{"formula": "LaCu2InO4", "sg": "C2/m", "case": "ε_biax = +1% in the (001) plane", "xc": "SevenNet-0 (machine-learned potential)", "energy difference ΔE with respect to the unstrained lattice [meV/atom]": 1.237, "mean biaxial stress (tension positive) [GPa]": 1.221}
{"formula": "PbSnO3", "sg": "I4/m", "case": "ε_biax = -3% in the (001) plane", "xc": "r²SCANh", "theoretical band gap [eV]": 2.6, "measured": "unstrained PbSnO3 (Fd-3m): band gap = 2.8 eV (powder, UV-vis diffuse reflectance)"}
{"formula": "AlNbAs2Br2", "case": "2D slab, in-plane strain: -0.8%, biaxial", "xc": "DFT (PBE)", "remark": "doubtful", "electron affinity [eV]": 4.9}
{"formula": "RbLiMgF4", "sg": "P4/mmm", "case": "pressurized to 4 GPa", "xc": "HSE06@PBE", "theoretical band gap [eV]": 8.1}
{"formula": "In2AlSb3", "sg": "P3m1", "xc": "GW (G0W0@PBE)", "theoretical band gap [eV]": 0.7}
{"formula": "NaCl-type AgF", "xc": "DFT (LDA)", "⟨v_F⟩ [10⁵ m/s]": 2.242}
{"formula": "wurtzite AlSb", "case": "ε_biax = -0.5% in the (11-20) plane", "xc": "AM05", "V/N [Å^3/atom]": 29, "measured": "unstrained AlSb (F-43m): volume = 28.86 Å³/atom (diffraction)"}
{"formula": "Tl2Ga2SeTe3", "sg": "Fmm2", "xc": "MACE-MPA-0 (machine-learned potential)", "remark": "without LO-TO splitting", "highest optical phonon frequency at Γ [cm⁻¹]": 222}
{"formula": "ZnN2H4S", "sg": "P21", "xc": "DFT (LDA)", "hole effective mass (harmonic mean over directions) [m₀]": 0.661}
{"formula": "InAl2PAs2", "sg": "Imm2", "case": "ε_biax = +1.2% in the (010) plane", "xc": "DFT (PBEsol)", "theoretical lowest direct bandgap [eV]": 1.083}
{"formula": "AgCrSSe", "sg": "R3m", "xc": "DFT (PBEsol)", "unit-cell parameter a [Å]": 3.582, "lattice constant c [Å]": 20.36, "crystallographic density D_x [g/cm^3]": 5.965, "⟨d_NN⟩ [Å]": 2.415, "minimum first-shell coordination distance d_min of Ag [Å]": 2.384, "longest Ag bond length in the first coordination shell [Å]": 2.384}
{"formula": "Sn6S5Se", "sg": "P2/m", "xc": "SevenNet-0 (machine-learned potential)", "V/N [Å^3/atom]": 26}